At the r2SCAN level, Ga (Cmce) shows a density of states within about 0.2 eV of the Fermi energy of 0.156 states/eV per atom.
According to PBEsol, orthorhombic intermetallic CoCuAl (Imma) (pressure: 4 GPa) has a density of states within about 0.2 eV of the Fermi energy of 0.596 states/eV per atom, a spin polarisation near the Fermi level of -29.37 % and a maximum local spin moment of 0.989 μ_B.
At the PBE+D3(BJ) level, trigonal Mn₂Sb₂Te₅ (P3̄m1) (uniaxial [112̄0] strain of +0.75%) shows a density of states within about 0.2 eV of the Fermi energy of 0.274 states/eV per atom, a spin polarisation near the Fermi level of 12.35 %, a maximum local spin moment of 4.131 μ_B, an E(ε) − E(0) of 0.188 meV/atom and a uniaxial stress (+ tensile, − compressive) of 0.370 GPa.
At the r2SCAN level, B2 RuSc (Pm3̄m) (uniaxial [001] strain of -3.6%) shows a density of states within about 0.2 eV of the Fermi energy of 0.828 states/eV per atom and an average Fermi velocity of 5.590 10⁵ m/s.
According to revPBE, CoPd (Pm-3m) has a density of states within about 0.2 eV of the Fermi energy of 1.530 states/eV per atom, an average Fermi velocity of 2.521 10⁵ m/s, a spin polarisation near the Fermi level of -87.49 % and a maximum local spin moment of 2.005 μ_B. Experiment gives CoPd (alloy, Fm-3m) an ordered moment of 2 μB (for Co, neutron diffuse scattering).
According to PBE, Ba2NbSnO6 (P4/mmm) (-2.25% biaxial strain in the (001) plane, other dimensions held) has a density of states within about 0.2 eV of the Fermi energy of 0.318 states/eV per atom.
According to PBEsol, tetragonal hafnium molybdenum selenide (HfMoSe₅) (I4mm) (pressure: 1 GPa) has a density of states within about 0.2 eV of the Fermi energy of 0.612 states/eV per atom.
According to LDA, NbWO4 (I-4m2) has a density of states within about 0.2 eV of the Fermi energy of 0.225 states/eV per atom.
According to rev-vdW-DF2, monoclinic HfMoSe₂Te₂ (P2/m) has a density of states within about 0.2 eV of the Fermi energy of 0.666 states/eV per atom.
At the PBE level, hexagonal intermetallic EuAg₅ (P6/mmm) (under biaxial strain of -0.5% in the (0001) plane) (remark: doubtful) shows a density of states within about 0.2 eV of the Fermi energy of 0.878 states/eV per atom and a spin polarisation near the Fermi level of 55.92 %.
According to PBE+D3(BJ), rhombohedral ordered In₀.₂Ga₀.₈P₀.₄Sb₀.₆ (R3m) has a density of states within about 0.2 eV of the Fermi energy of 0.030 states/eV per atom.
According to r2SCAN, SrCaRu2O6 (Imm2) (+0.75% uniaxial strain along [100]) has a density of states within about 0.2 eV of the Fermi energy of 0.282 states/eV per atom, a spin polarisation near the Fermi level of -99.88 %, a maximum local spin moment of 1.437 μ_B, an E(ε) − E(0) of 0.349 meV/atom and a uniaxial stress (+ tensile, − compressive) of 1.517 GPa.
According to LDA, CaZn2NSb (Pmmm) has a density of states within about 0.2 eV of the Fermi energy of 0.283 states/eV per atom.
According to r2SCAN+D4, trigonal silver gallium oxide (P3m1) (remark: doubtful) has a density of states within about 0.2 eV of the Fermi energy of 0.101 states/eV per atom.
At the LDA level, 1T-tantalum disulfide (P3̄m1) (uniaxial [11̄00] strain of -0.5%) shows a density of states within about 0.2 eV of the Fermi energy of 0.467 states/eV per atom, an average Fermi velocity of 5.594 10⁵ m/s, an E(ε) − E(0) of 0.213 meV/atom and a uniaxial stress (+ tensile, − compressive) of -0.949 GPa.
According to PBE+D3(BJ), rhombohedral tantalum ditelluride (R3̄m) has a density of states within about 0.2 eV of the Fermi energy of 0.639 states/eV per atom, an average Fermi velocity of 5.023 10⁵ m/s, a direction-averaged Drude plasma frequency of 4.175 eV, an ωp (basal plane) of 4.806 eV, a Drude plasma energy ħω_p along the c axis of 2.466 eV and a direction-averaged resistivity scaling figure of merit (ρ0λ) of 14.73 10⁻¹⁶ Ω m². Measurements on TaTe2 (C2/m) find a plasma energy of 2.83 eV (in the basal plane, 300 K, ab-plane reflectance).
According to PBEsol, tetragonal lanthanum copper vanadium oxide (La₂CuVO₆) (P4/mmm) has a density of states within about 0.2 eV of the Fermi energy of 0.357 states/eV per atom, a spin polarisation near the Fermi level of 53.21 % and a maximum local spin moment of 0.628 μ_B.
According to PBEsol, an atomically thin sheet of molybdenum tin sulfide (MoSnS₄) (with the lattice vectors of ZrSnS₄) (remark: doubtful) has a density of states within about 0.2 eV of the Fermi energy of 0.386 states/eV per atom.
At the PBEsol level, hexagonal zirconium tungsten nitride (ZrWN₂) (P6̄m2) (uniaxial [0001] strain of +2%) shows a density of states within about 0.2 eV of the Fermi energy of 0.170 states/eV per atom, an average Fermi velocity of 3.030 10⁵ m/s, an E(ε) − E(0) of 5.480 meV/atom and a uniaxial stress (+ tensile, − compressive) of 8.229 GPa.
At the r2SCAN level, tetragonal O₂TeW (P4/mmm) shows a density of states within about 0.2 eV of the Fermi energy of 0.125 states/eV per atom.
At the r2SCAN+rVV10 level, rhombohedral Ga₂Se₂Te (R3̄m) (with the lattice vectors of Sb₂Se₂Te) shows a density of states within about 0.2 eV of the Fermi energy of 0.411 states/eV per atom.
At the PBE level, Li2TaTe2 (P-4m2) shows a density of states within about 0.2 eV of the Fermi energy of 0.804 states/eV per atom.
At the PBEsol level, rhombohedral intermetallic Li₂MgMnPd₄ (R3̄m) (under biaxial strain of -3.6% in the (0001) plane) shows a density of states within about 0.2 eV of the Fermi energy of 0.248 states/eV per atom, a spin polarisation near the Fermi level of -3.01 %, a maximum local spin moment of 3.757 μ_B, an E(ε) − E(0) of 27.07 meV/atom and a mean in-plane stress (negative in compression) of -8.721 GPa.
At the LDA level, Ga2NAs (P3m1) shows a density of states within about 0.2 eV of the Fermi energy of 0.134 states/eV per atom.